First-principles data

Hf4CN3 (Pm-3m)
functional: DFT-LDA
formation energy from the elements: -1.96 eV atom⁻¹

CuBS2 (I-42d), neutral B-on-Cu antisite, 32-atom cell, from the pure elements
functional: DFT (PBEsol)
E_f: 4.07 eV

Ag1 Co2 Pd1 (P2/m, #10)
functional: WC
magnetic moment: 0.96 Bohr magnetons per atom

Rb2ZnNiCl6 (P-3m1)
functional: optB88-vdW
volume per atom: 24.8 Å³ per atom

Ag3 Au1 (R-3m, #166)
functional: DFT (PBE)
density of states within about 0.2 eV of the Fermi energy: 0.268 states/eV per atom
mean Fermi speed: 13.05 10⁵ m/s

Cd1 S1 Se1 Zn1 (Pmc2_1, #26), (010)-oriented surface, 21.1 Å film
functional: HSE06@PBE
computed smallest valence-to-conduction band gap at the same k-point: 2.136 eV
lab value: Cd0.5Zn0.5S0.5Se0.5 (wurtzite, P63mc): band gap = 2.43 eV (film, 300 K, optical transmission)

Ir1 Pt1 W2 (Pmm2, #25), neutral Pt-on-W antisite defect (PtW) (site 2 of 2), 32-atom cell, from the pure elements
functional: PET-OMAD-S (machine-learned potential)
E_f: 0.23 eV

As1 Ca3 O8 P1 (R3m, #160)
functional: r2SCAN meta-GGA
remark: doubtful: the cell and its end members may not have kept one structure
alloy formation enthalpy from the R-3m parent compounds Ca3P2O8 and Ca3As2O8: 11.22 meV atom⁻¹

BaSrTi2O6 (R3m)
functional: r2SCAN meta-GGA
formation energy from the elements: -3.43 eV atom⁻¹

Cd2AlGa3Se8 (C2)
functional: DFT-LDA
effective mass of electrons: 0.14 mₑ

Nb1 O5 Ta1 (Pmc2_1, #26), Cl atom occupying an O lattice site (ClO) (next to 1 Nb and 2 Ta), 1 in 20
functional: DFT (PBEsol)
lattice constant a: 3.806 Å
b: 7.344 Å
c lattice constant: 6.413 Å
⟨d⟩ from the doped site to its 3 NNs: 2.586 Å
relative variation of the volume per atom: 4.263 %

ZrTiSi4 (Amm2), neutral Zr-on-Ti antisite, 30-atom cell
functional: DFT (PBEsol)
mean outward displacement of first-shell atoms from the defect site: 0.054 Å
maximum atomic displacement in the host lattice: 0.067 Å